PBEsol predicts that Pt2Li2As (Immm, #71) has an average volume per atom of 16 A^3/atom.
r2SCAN+U predicts that MgThV2O8 (P21) has an average volume per atom of 13 A^3/atom.
r2SCAN gives GaCr6TmGe5 (Pm, #6) an average volume per atom of 16 A^3/atom.
r2SCAN gives RePN4 (I-4, #82) an average volume per atom of 19 A^3/atom.
r2SCAN predicts that TcReW2 (Fm-3m, #225) has an average volume per atom of 15 A^3/atom.
r2SCAN+rVV10 gives AuHgCd (I4mm) an average volume per atom of 20 A^3/atom.
r2SCAN+U gives Fe2O3 (I41/amd) an average volume per atom of 11 A^3/atom. Experiment gives Fe2O3 (R-3c) a volume of 10.04 Å³/atom (diffraction).
r2SCANh predicts that NbKO2F2 (Pbcm, #57) has an average volume per atom of 15 A^3/atom.
r2SCAN predicts that stannite CdAg2GeSe4 (I-42m, #121) has an average volume per atom of 26 A^3/atom.
r2SCAN+rVV10 predicts that ZnSb2 (P4_12_12, #92) has an average volume per atom of 31 A^3/atom.
r2SCAN predicts that ScZnCuTl2Te4 (R3m, #160) has an average volume per atom of 30 A^3/atom.
r2SCAN gives TiPbS3 (Pnma, #62) an average volume per atom of 22 A^3/atom.
r2SCAN predicts that MgCo2O4 (P4122) has an average volume per atom of 10 A^3/atom.
r2SCAN+rVV10 predicts that NbNa3O4 (C2/m, #12) has an average volume per atom of 12 A^3/atom. When it is measured, the volume is 12.25 Å³/atom (300 K, diffraction).
r2SCAN+D4 gives Pt3Te2 (C2/m, #12) an average volume per atom of 22 A^3/atom.
r2SCAN predicts that TaMnCo6 (Fm-3m) has an average volume per atom of 12 A^3/atom.
HSE06 gives Mg2CdZn2S5 (I-4m2) an average volume per atom of 22 A^3/atom.
r2SCAN gives Li2CuVSe2S2 (Cmm2) an average volume per atom of 23 A^3/atom.
r2SCAN+U predicts that TaTi7Fe6CaNaO24 (R3, #146) has an average volume per atom of 11 A^3/atom.
r2SCAN predicts that Ag2ZnSnS4 (Pmn21) has an average volume per atom of 23 A^3/atom.
PBEsol gives SnTiF6 (C2, #5) an average volume per atom of 15 A^3/atom.
r2SCAN+rVV10 predicts that BiLiSe2 (R-3m, #166) has an average volume per atom of 24 A^3/atom.
r2SCAN gives CuBiTeSe (R3m, #160) an average volume per atom of 28 A^3/atom.
rev-vdW-DF2 predicts that BaLiAs (P4/nmm, #129) has an average volume per atom of 26 A^3/atom.
r2SCAN gives Tb3O4F (C2/m) an average volume per atom of 14 A^3/atom.
PBEsol predicts that LaCaH5 (P4/mmm, #123) has an average volume per atom of 11 A^3/atom.
r2SCAN gives Ti2Be2C3 (R-3m) an average volume per atom of 9 A^3/atom.
HSE06 predicts that Zn2GeSiAs4 (P222_1, #17) has an average volume per atom of 22 A^3/atom.
vdW-DF3-opt2 gives TaS (P-6m2, #187) an average volume per atom of 15 A^3/atom.
r2SCAN gives SmAcBe2O5 (Cc) an average volume per atom of 12 A^3/atom.
PBEsol predicts that InNb2Sc2C3 (P6_3/mmc, #194) has an average volume per atom of 14 A^3/atom.
r2SCAN+rVV10 gives LiIn3AlAs3Se2 (Imm2) an average volume per atom of 26 A^3/atom.